CsMnBi (P4/nmm): calculated and measured properties

Lattice constant c
- calculated, r2SCAN: 9.169 Å
- expt.: 8.933 Å (powder, 8.5 K, neutron diffraction)
- expt.: 8.994 Å (295 K, neutron powder diffraction)

Lattice constant a
- calculated, r2SCAN: 4.891 Å
- expt.: 4.843 Å (powder, 8.5 K, neutron diffraction)
- expt.: 4.876 Å (295 K, neutron powder diffraction)